{"compound": "AgC5N6H3", "space_group": "No. 14", "system": "uniaxial strain ε = +2.4% along [001]", "method": "MS0", "mean atomic volume [Å^3/atom]": 11.3, "lab value": "unstrained AgC5N6H3 (P21/c): volume = 10.72 Å³/atom (273 K, diffraction)"}
{"compound": "Hf2ZrN2", "space_group": "No. 160", "method": "DFT (PBEsol)", "mean atomic volume [Å^3/atom]": 13.8}
{"compound": "Hf4GaS8", "space_group": "No. 216", "method": "DFT (r2SCAN)", "mean atomic volume [Å^3/atom]": 21.6}
{"compound": "PtNi7B4", "space_group": "Cmm2", "method": "OFR2", "mean atomic volume [Å^3/atom]": 9.0}